When Ba2Te3S (P1) is calculated with r2SCAN meta-GGA, the volume is 38.8 Å³/atom. When TiSi3C4 (P-4m2) is calculated with DFT (PBEsol), the volume is 11.0 Å³/atom. When ScLuLa6O2 (Fm-3m) is calculated with MACE-MPA-0 (machine-learned potential), the volume is 27.2 Å³/atom. When Pt2IBr3 (P1) ((001)-plane biaxial strain: -2%) is calculated with DFT (PBEsol), the volume is 28.2 Å³/atom. We ran MACE-MPA-0 (machine-learned potential) on ScLaSe2O2 (Aea2) and found that its volume is 18.6 Å³/atom. When AgAuSn2 (P4/mmm) is calculated with HSE06 hybrid DFT, the volume is 21.9 Å³/atom. When Cu4Mg2Ca (I4/mmm) is calculated with DFT-LDA, the volume is 15.8 Å³/atom. We ran HISS on SnZnScMg (F-43m) and found that its volume is 20.5 Å³/atom. When SnBr2I2 (C2/c) (P = 1.5 GPa) is calculated with DFT-LDA, the volume is 33.4 Å³/atom. When MoP (Pnma) is calculated with HSE06 hybrid DFT, the volume is 14.2 Å³/atom. Experiment gives MoP (P-6m2) a volume of 14.35 Å³/atom (diffraction). We ran r2SCAN meta-GGA on Au2Nb3 (I4/mmm) ((001)-plane biaxial strain: +2.4%) and found that its volume is 18.2 Å³/atom. Measurements on unstrained Au2Nb3 (I4/mmm) find a volume of 17.34 Å³/atom (diffraction). We ran AM05 on thortveitite-type In2Si2O7 and found that its volume is 12.2 Å³/atom. Experiment gives it a volume of 11.89 Å³/atom (300 K, diffraction). We ran DFT (PBEsol) on Pb3SnSe2Te2 (Fmm2) and found that its volume is 31.0 Å³/atom. When ScPtPd2 (P4/mmm) (at 10 GPa) is calculated with r2SCAN+SOC, the volume is 14.9 Å³/atom. When Sn4S3Se (I4/mmm) is calculated with PET-MAD-S 1.6 (machine-learned potential), the volume is 25.4 Å³/atom. When Ag2SrBaS2Se (Cm) is calculated with r2SCAN meta-GGA, the volume is 27.0 Å³/atom. We ran DFT (PBEsol) on AgMg2Sb (Fm-3m) and found that its volume is 20.9 Å³/atom. When Sr3Al2O6 (I4/mmm) is calculated with TM, the volume is 12.9 Å³/atom. We ran DFT (PBEsol) on Sr4GeTe5 (I4/mmm) and found that its volume is 34.2 Å³/atom. We ran HISS on ThSi2-type YSi2 (I41/amd) (+1.5% biaxial strain in the (001) plane) and found that its volume is 19.0 Å³/atom. Experiment gives unstrained YSi2 (P6/mmm) a volume of 17.71 Å³/atom (diffraction). When BiGaMg2O6 (R3) is calculated with r2SCAN meta-GGA, the volume is 10.9 Å³/atom. When Al3IrNb2 (P63/mmc) is calculated with r2SCAN meta-GGA, the volume is 15.5 Å³/atom. When AgMnSe2 (I-42d) is calculated with HSEsol (remark: not the ground state; doubtful: it relaxed to a cell whose proportions differ from the given one's by over 8%), the volume is 24.4 Å³/atom. When BeNaAs (P63/mmc) is calculated with r2SCAN meta-GGA, the volume is 18.7 Å³/atom. In experiments on it, the volume is 18.85 Å³/atom (diffraction).